DFT results

Within DFT-PBEsol, cubic rubidium sulfide is found to have a bulk modulus B of 18 GPa. Within DFT-PBEsol, LiTiO2 (#141) is found to have a bulk modulus B of 186 GPa. Within DFT-PBEsol, InCu2Sb (#187) is found to have a bulk modulus B of 92 GPa. Within PET-OMAD-S (machine-learned potential), SrPb3Se4 (#221) is found to have a bulk modulus B of 47 GPa. rock salt lead selenide was studied in DFT (LDA), where its bulk modulus B equals 60 GPa. Experiment gives it a bulk modulus of 48.5 GPa. Ta2WRu (#123) was studied in DFT-PBEsol, where its bulk modulus B equals 271 GPa. Sr2AsBr (R-3m) was studied in DFT-PBEsol, where its bulk modulus B equals 30 GPa. delafossite copper gallium oxide (#166) was studied in DFT-PBEsol, where its bulk modulus B equals 167 GPa. In experiments on it, the bulk modulus is 202 GPa (delafossite, powder).